{"formula": "Fe", "sg": "Fm-3m", "case": "+0.8% biaxial strain in the (001) plane", "xc": "PET-OMAD-S (machine-learned potential)", "V/N [Å3/atom]": 10, "measured": "unstrained Fe (Im-3m): volume = 11.76 Å³/atom (298 K, diffraction)"}
{"formula": "BaLaSn2O6", "sg": "#155", "case": "external pressure of 6 GPa", "xc": "CHGNet 0.3.0 (machine-learned potential)", "V/N [Å3/atom]": 14}
{"formula": "α-magnesium bismuthide", "xc": "GGA-PBEsol", "V/N [Å3/atom]": 28}
{"formula": "WZr3Si2Ge2", "sg": "Pm", "case": "on the lattice of WTi3Si2Ge2", "xc": "r²SCAN", "avg. NN distance rNN [angstrom]": 2.589, "mean distance between the zirconium site and the 12 closest atoms [angstrom]": 2.827}
{"formula": "TaW2MoSe8", "sg": "#156", "case": "ε_biax = -2.4% in the (0001) plane", "xc": "PBE+D3(BJ)", "mean density of states in a window of roughly ±0.4 eV centred on EF [states/eV per atom]": 0.230, "energy difference ΔE with respect to the unstrained lattice [meV/atom]": 17.13, "average in-plane stress (tensile positive) [GPa]": -5.772}
{"formula": "erniggliite (Tl2As2SnS6)", "case": "ε_biax = -2.4% in the (0001) plane", "xc": "LDA", "me* [m_e]": 0.39}
{"formula": "Sb", "sg": "Im-3m", "xc": "GGA-PBEsol", "V/N [Å3/atom]": 26, "measured": "Sb (R-3m): volume = 29.96 Å³/atom (4 K, diffraction)"}
{"formula": "In3GaN3As", "sg": "P3m1", "case": "+2% biaxial strain in the (11-20) plane", "xc": "GGA-PBE", "V/N [Å3/atom]": 18}